Simulation summary

Formula	Symmetry	System	Method	Remark	Result	measured
FeSi-type RuGe	-	biaxially strained by -1.5% in the (001) plane	DFT (LDA)	doubtful: the gap is so narrow that the bands may be crossed or inverted	calculated smallest direct gap 0.194 eV	unstrained RuGe (B20 cubic, P213): band gap = 0.15 eV (ceramic, electrical resistivity)
niobium phosphide	I41md, No. 109	biaxially strained by +1.5% in the (110) plane	DFT (PBEsol)	-	strain-induced change in total energy 9.335 meV atom⁻¹; average in-plane stress (tensile positive) 6.475 GPa	-
Na2Mn2PAs	P4mm	spins alternating (110) planes	DFT (r2SCAN)	-	largest on-site spin moment 3.442 μB	-
sodium ferrite	C2/m, No. 12	-1% [001] uniaxial strain	DFT (r2SCAN)	-	volume 10.4 Å^3/atom	unstrained NaFeO2 (Pna21): volume = 13.60 Å³/atom (diffraction)
Ti5S2Se8	P-3m1	-	DFT (LDA)	-	density of states within about 0.4 eV of the Fermi energy 0.336 states/eV per atom	-
SbGaPAs	R3m	-	DFT (PBEsol)	-	volume 26.6 Å^3/atom	-
mercury	P6/mmm, No. 191	-	DFT (r2SCAN)	-	calculated VBM–CBM gap 0.00 eV	Hg (solid): band gap = 0 eV (a metal, no gap)
Pb2 S3 Se1 Sn2	R3m, No. 160	-	PET-MAD-S 1.6 (machine-learned potential)	-	lowest zone-center optical phonon frequency (negative if imaginary) -26.10 cm⁻¹	-
Al1 Ga1 In1 N3	Cm, No. 8	-	DFT (LDA)	-	electron band mass 0.16 m0	-
Co1 Ge1 Ti1	P-62m, No. 189	biaxially strained by -0.75% in the (0001) plane	DFT (PBE)	-	largest on-site spin moment 0.174 μB; strain-induced change in total energy 1.167 meV atom⁻¹; average in-plane stress (tensile positive) -1.694 GPa	-
Ge1 O4 Sn3	-	two-dimensional (2D) nanosheet	DFT (PBE)	-	CBM depth below vacuum 2.64 eV	-
GeTi2C2Sn	P3m1	-	DFT (LDA)	-	density of states within about 0.2 eV of the Fermi energy 0.472 states/eV per atom	-
Mg2 S1 Se3 Zn2	P3m1, No. 156	-	DFT (PBEsol)	-	lattice parameter a 4.039 Å; lattice constant c 13.23 Å; crystallographic density D_x 3.984 g/cm^3; mean nearest-neighbour distance 2.438 Å; shortest bond length from Zn to its first coordination sphere 2.323 Å; longest Zn bond length in the first coordination shell 2.465 Å	-
Cl4 I2 Li3 Na3	P2/m, No. 10	biaxially strained by -3% in the (100) plane	DFT (PBEsol)	-	lattice parameter a 7.086 Å; cell parameter along the b axis 3.876 Å; lattice constant c 9.401 Å; crystallographic density D_x 3.122 g/cm^3; mean nearest-neighbour distance 2.698 Å; shortest bond length from Cl to its first coordination sphere 2.588 Å	-
tellurium dioxide	P43212, No. 96	-	SevenNet-0 (machine-learned potential)	-	ΔE_f -1.07 eV atom⁻¹	formation enthalpy = -322.7 kJ/mol, or -1.115 eV/atom (298.15 K)
Cd4 Se1 Te3	R-3m, No. 166	-	PET-MAD-S 1.6 (machine-learned potential)	-	ΔE_f -0.46 eV atom⁻¹	-
B2 Fe3 Ni1	Cmcm, No. 63	-	rSCAN	-	density of states within about 0.4 eV of the Fermi energy 0.492 states/eV per atom; degree of spin polarisation around E_F -38.31 %; largest on-site spin moment 2.550 μB	-
D022 NbPd3	-	biaxially strained by -1.6% in the (100) plane	DFT (r2SCAN)	-	volume 15.1 Å^3/atom	unstrained NbPd3 (I4/mmm): volume = 14.90 Å³/atom (diffraction)
N2 V1 Zr1	P4/mmm, No. 123	-	MACE-MPA-0 (machine-learned potential)	not the ground state	bulk modulus K 230 GPa	-
Ga1 N5 Sc4	R-3m, No. 166	-	DFT (PBE)	-	crystallographic density D_x 4.769 g/cm^3; mean nearest-neighbour distance 2.226 Å; lattice parameter a 3.170 Å; lattice constant c 38.35 Å; avg. NN distance at the Ga site (6 neighbors) 2.186 Å	-
K2 Mn3 O6 Pd1	R-3m, No. 166	-	PBE+U	-	volume 17.6 Å^3/atom	-
Heusler MnNi2Ge	Fm-3m, No. 225	+3% [001] uniaxial strain	PET-OMat-S (machine-learned potential)	-	strain-induced change in total energy -0.381 meV atom⁻¹; uniaxial stress (tension positive) -0.321 GPa	-
barium hexafluorostannate	R-3, No. 148	-	HSE06@PBE	-	calculated smallest direct gap 7.965 eV	-
Cl1 N1 Zr2	P-6m2, No. 187	biaxially strained by +1.2% in the (0001) plane	DFT (PBE)	-	density of states within about 0.2 eV of the Fermi energy 0.405 states/eV per atom; mean Fermi speed 3.763 10⁵ m/s; strain-induced change in total energy 4.502 meV atom⁻¹; average in-plane stress (tensile positive) 3.976 GPa	-
Mo2S3Te	Imm2	-	PBE+D3(BJ)	-	calculated VBM–CBM gap 0.31 eV	-
MnP-type iron monophosphide	Pnma, No. 62	-	LAK	doubtful	density of states within about 0.2 eV of the Fermi energy 0.079 states/eV per atom	-
Ge1 Si1	P3m1, No. 156	+1.5% shear deformation between [1-100] and [0001]	HSE06@PBE	doubtful: the k-points may have missed a band edge, or a crossing of bands	calculated VBM–CBM gap 0.85 eV	Si0.5Ge0.5 (alloy, amorphous): optical gap = 1.45 eV (film, hydrogenated a-Si,Ge:H, about 50 at.% Ge, glow discharge, Tauc plot)
Bi1 Li2 S4 Sc1	C2/m, No. 12	-	DFT (r2SCAN)	doubtful	electron band mass 0.97 m0	-
As1 Ga1 In1 Sb1	Pmm2, No. 25	-1% [010] uniaxial strain	PET-OMat-S (machine-learned potential)	-	volume 29.7 Å^3/atom	-
NbTi3O8	C2/m	-2.4% biaxial strain in the (001) plane	GFN1-xTB (tight binding)	-	volume 9.2 Å^3/atom	-
Mg1 O3 Zn2	P3m1, No. 156	biaxially strained by +0.75% in the (0001) plane	rigid-ion Morse (force field)	-	volume 11.8 Å^3/atom	-
niobium diselenide	-	two-dimensional (2D) nanosheet, under an in-plane biaxial strain of -1.5%	GFN1-xTB (tight binding)	-	density of states within about 0.2 eV of the Fermi energy 1.643 states/eV per atom; strain-induced change in total energy 2.152 meV atom⁻¹; mean normal membrane stress (tension positive) -0.605 N/m	-